Simulation summary

cubic Cs4SiTe4 (P-43n, no. 218) (T/K = 300) was studied in r²SCAN+rVV10, where its cubic forces at classical thermal displacements percent of harmonic equals 25, its four phonon percent of heat carrying phonons scattering equals 7 and its tunnelling percent of conductivity equals 41.
tetragonal BaMoO4 (I41/amd, no. 141) was studied in r2SCAN, where its static permittivity equals 7.2. When BaMoO4 (I41/a) is measured, the static permittivity is 9.84 (microwave dielectric measurement).
cubic K4CaU3O12 (Im-3m, no. 229) was studied in r2SCAN (remark: has imaginary modes; without LO-TO splitting), where its top optical phonon equals 794 cm⁻¹.
orthorhombic ordered In0.5Al0.5N (Pna21, no. 33) was studied in r2SCAN, where its mean phonon frequency (In) equals 164 cm-1, its mean phonon frequency (Al) equals 425 cm-1 and its mean phonon frequency (N) equals 566 cm-1.